Calculated properties

When Cs2MoCl6 (I4/mmm, No. 139) is calculated with r²SCAN+U+rVV10, the volume is 29.5 Å³/atom. Measurements on Cs2MoCl6 (Fm-3m) find a volume of 29.58 Å³/atom (293 K, diffraction).